Calculated properties

Crystal  Space group  System  Functional  Result  measured
P2WO8  P-3m1  two-dimensional crystal, 1 layer  rVV10  calculated band gap 1.66 eV  -
IrTe5  C2/m  -  DFT-LDA  density of states within about 0.2 eV of the Fermi level 0.497 states/eV per atom  -
IrRhCoNi  R3m  -  HISS  density of states within about 0.2 eV of the Fermi level 0.391 states/eV per atom; spin polarisation near the Fermi level -22.37 %; largest spin moment on one atom 2.294 μB  -
yttrium phosphate  P6_222  -  GGA-PBEsol  volume 20.4 Å³ per atom  YPO4 (I41/amd): volume 11.87 Å³/atom (diffraction)